Computed values

MACE-MPA-0+D3(BJ) (machine-learned potential) run on NaLiTaNbO6 in R3 finished: G_VRH = 66.46 GPa, Young's modulus (Voigt–Reuss–Hill average) = 167.3 GPa, C11 = 209.9 GPa, C12 = 62.58 GPa, C13 = 71.86 GPa, C33 = 207.9 GPa
PET-MAD-S 1.6 (machine-learned potential) run on AlN finished: C44 = 117.7 GPa, ν (Hill average) = 0.231, hardness (Vickers, empirical estimate) = 19.10 GPa, longitudinal sound speed in the polycrystalline material = 10.51 km s⁻¹, speed of sound (shear waves, polycrystal) = 6.219 km s⁻¹, Debye characteristic temperature from elastic data = 939.5 K; vs observed: C44 118 GPa (hexagonal, single crystal, 298 K), Poisson's ratio 0.237 (isotropic average of measured elastic constants), Vickers hardness 12 GPa (wurtzite, ceramic, 298 K), longitudinal speed of sound 11.27 km/s, transverse speed of sound 6.4 km/s (from the single-crystal elastic constants), Debye temperature 962 K (wurtzite, for T < 300 K)
DFT-PBE run on InAlMgO4 in R3m, no. 160 finished: conduction-band effective mass = 0.30 mₑ
DFT-PBE run on SrAgOF in P4/nmm, at 8 GPa finished: wavenumber of the lowest-lying optical phonon at the Brillouin zone centre (negative if imaginary) = -130.9 cm^-1
MACE-MPA-0+D3(BJ) (machine-learned potential) run on 4H-SiC finished: formation enthalpy = -0.32 eV atom⁻¹; vs observed: formation enthalpy -66.6 kJ/mol (4H)
DFT-PBE run on ScZr2Al in Fm-3m, no. 225 finished: volume per atom = 21.1 Å^3/atom
r2SCANh run on In2Ga3AlSb6 in P3m1, no. 156 finished: calculated energy band gap = 0.43 eV
GFN1-xTB (tight binding) run on fcc Nb finished: volume per atom = 19.2 Å^3/atom; vs observed: Nb (Im-3m): volume 17.98 Å³/atom (diffraction)
DFT (LDA) run on rocksalt GeS in Fm-3m, no. 225 finished: G_VRH = 56.76 GPa, Young's modulus (Voigt–Reuss–Hill average) = 136.5 GPa, C11 = 211.4 GPa, C12 = 8.92 GPa, C44 = 37.74 GPa, ν (Hill average) = 0.202
DFT (LDA) run on ZnSb2 in Pa-3, no. 205 finished: ρ = 7.300 g/cm3, mean NN distance = 2.713 Å, cell length a = 6.550 Å, average Zn-site bond length (6 nearest neighbors) = 2.713 Å
DFT-PBEsol run on HfPb4Ge5 in I-4, no. 82 (remark: doubtful: the gap is so narrow that the bands may be crossed or inverted) finished: calculated minimum direct band gap = 0.090 eV
DFT-PBE run on BePbAs2 in R3m, no. 160 finished: volume per atom = 24.1 Å^3/atom
DFT-PBEsol run on α-Ga2O3, under 2 GPa pressure finished: calculated energy band gap = 2.76 eV; vs observed: Ga2O3 (α, corundum, R-3c) at ambient pressure: band gap 5.1 eV
DFT-r2SCAN run on VWN2 in R-3m, no. 166 (remark: doubtful) finished: D(E) averaged from about 0.2 eV below to about 0.2 eV above EF = 0.743 states/eV per atom, mean magnitude of the group velocity on the Fermi surface = 4.586 10⁵ m/s
GFN1-xTB (tight binding) run on ordered Ge0.4Si0.6 in C2/m, no. 12 finished: volume per atom = 22.9 Å^3/atom
DFT (LDA) run on Ag5PS4Cl2 in Amm2, no. 38, under biaxial strain of -1.6% in the (010) plane finished: hole effective mass mh* harmonically averaged over directions = 0.814 mₑ
PET-OMat-S (machine-learned potential) run on TaNbRu5Ir in Pmm2, no. 25 finished: G_VRH = 126.8 GPa, Young's modulus (Voigt–Reuss–Hill average) = 327.5 GPa
BLYP run on Ti2PtNiSi2 in Pmn21, no. 31 finished: volume per atom = 14.9 Å^3/atom
DFT-PBE run on LuMn3CoC in P6/mmm finished: cell length a = 5.066 Å, c-axis lattice parameter = 6.812 Å
MACE-MPA-0 (machine-learned potential) run on GeBi2S2Te2 in I-4m2 finished: volume per atom = 29.0 Å^3/atom
PET-MAD-S 1.6 (machine-learned potential) run on Ge2Pb9C in P3m1, no. 156 finished: volume per atom = 34.4 Å^3/atom
DFT-r2SCAN run on Y2Sc2GaN5 in R3m, no. 160 finished: calculated minimum direct band gap = 1.625 eV
PET-OMAD-S+D3(BJ) (machine-learned potential) run on TlGaSSe in P-6m2, no. 187 finished: volume per atom = 24.2 Å^3/atom
rev-vdW-DF2 run on Ru finished: wavenumber of the lowest-lying optical phonon at the Brillouin zone centre (negative if imaginary) = 193.6 cm^-1